DFT results

compound; space group; case; measured; method; result
beta-Sn-type InSb; -; -; -; DFT-r2SCAN; net magnetization 0.00 μB per atom
Co2Ga5Ge; Pnnm; -; -; DFT-r2SCAN; net magnetization 0.00 μB per atom
BaCaAu2Ge2; P-3m1; -; -; DFT-r2SCAN; mean atomic volume 25.0 Å³/atom
K2NiF4-type Rb2NiF4; -; -; -; r2SCAN+U; formation enthalpy -2.74 eV/atom
Ba4Bi2O9; P321; -; -; DFT-PBE; formation enthalpy -1.93 eV/atom
CaPt(CN)2; Amm2; -; -; DFT-r2SCAN; "density ρ 4.42 g cm⁻³; signed distance to the hull of all other phases (positive above) 238 meV atom⁻¹; cohesive energy 5.87 eV/atom"
Li4P2Se6; P-31m; -; -; r2SCAN+rVV10; "density ρ 3.88 g cm⁻³; signed distance to the hull of all other phases (positive above) -85 meV atom⁻¹; cohesive energy 3.34 eV/atom"
K2Zr(PO4)2; P-3m1; -; -; r2SCAN+rVV10; mean atomic volume 16.7 Å³/atom
Ru2B3; P6_3/mmc; -; -; DFT-r2SCAN; B p partial density of states at the Fermi level 0.025 per eV per atom of any kind
IrSbTe; P2_13; -; -; DFT-PBE; mean atomic volume 22.7 Å³/atom
RbInO2; R-3m; -; -; G0W0 with spin-orbit coupling; calculated electronic band gap 4.19 eV
cubic Na3SbSe4; I-43m; -; volume = 26.38 Å³/atom (diffraction); DFT-PBE; mean atomic volume 27.1 Å³/atom
RbGaSb2; Cc; -; -; r2SCAN+rVV10; "density ρ 4.74 g cm⁻³; cohesive energy 2.78 eV/atom"
Lu2Ni2Ge; Immm; -; -; DFT-r2SCAN; formation enthalpy -0.65 eV/atom
Ta2Mo3B4; Pmmn; spin-paired calculation; -; DFT-PBE; formation enthalpy -0.59 eV/atom
LuIr3; Pm-3m; -; -; DFT-PBE; "density ρ 19.24 g cm⁻³; signed distance to the hull of all other phases (positive above) 128 meV atom⁻¹; cohesive energy 7.01 eV/atom; Fermi-level density of states 1.22 per eV per atom"
GdSeCl; Pmmn; -; -; r2SCAN+rVV10; formation enthalpy -2.36 eV/atom
KN3; P4/mmm; -; KN3 (I4/mcm): formation enthalpy = -0.33 kcal/mol, or -0.00358 eV/atom; DFT-r2SCAN; formation enthalpy -0.17 eV/atom
Sr5Si3; I4/mcm; -; -; DFT-PBE; "density ρ 3.36 g cm⁻³; signed distance to the hull of all other phases (positive above) -2 meV atom⁻¹; cohesive energy 3.12 eV/atom; Fermi-level density of states 0.369 per eV per atom"
BaCo2OS2; Pmmn; -; -; DFT-r2SCAN; mean atomic volume 20.3 Å³/atom
K4ScCr2F12; I4_1md; -; -; DFT-r2SCAN; formation enthalpy -3.30 eV/atom
Mn3CrO8; P1; -; -; DFT-r2SCAN; "density ρ 4.77 g cm⁻³; signed distance to the hull of all other phases (positive above) 36 meV atom⁻¹; cohesive energy 5.01 eV/atom"
NaInPb; P4/nmm; -; -; DFT-r2SCAN; net magnetization 0.00 μB per atom
KI3; Amm2; -; -; DFT-r2SCAN; mean atomic volume 50.5 Å³/atom
Mg3BeSe4; P-43m; -; -; DFT-HSE06; formation enthalpy -1.25 eV/atom
Mn2Rh4GaSb; P4/mmm; -; -; DFT-r2SCAN; net magnetization 1.26 μB per atom
CaSO4; P6_222; -; -; DFT-r2SCAN; calculated Eg^dir 6.54 eV
RbTl3Te4; I422; -; -; r2SCAN+rVV10; "shear modulus 14 GPa; Young's modulus E 35 GPa"
Fe4Co3Ni; R-3m; -; -; DFT-r2SCAN; "density ρ 8.42 g cm⁻³; signed distance to the hull of all other phases (positive above) 92 meV atom⁻¹; cohesive energy 4.79 eV/atom; Fermi-level density of states 0.56 per eV per atom"
KAuBi; P6_3/mmc; -; -; DFT-r2SCAN; mean atomic volume 34.1 Å³/atom
LuBi2O4Cl; P4/mmm; -; -; PET-MAD, harmonic (on a structure that the potential relaxed and DFT didn't); "lowest Γ-point optical phonon frequency from a machine-learned potential (negative if imaginary) 55 cm-1; MLIP highest zone-center phonon frequency without the non-analytical correction 555 cm-1; lowest cell-doubling zone-boundary phonon frequency (MLIP, imaginary modes shown as negative) 20 cm-1; imaginary soft-mode frequency from an ML potential (most negative value, 0 if none) 0 cm-1; upper limit of the phonon spectrum predicted by an ML potential 586 cm-1; MLIP-predicted mean phonon wavenumber 253 cm-1"
CsZnSb2; P4/nmm; -; -; r2SCAN+rVV10; "density ρ 5.43 g cm⁻³; signed distance to the hull of all other phases (positive above) 40 meV atom⁻¹; cohesive energy 2.35 eV/atom; Fermi-level density of states 0.30 per eV per atom"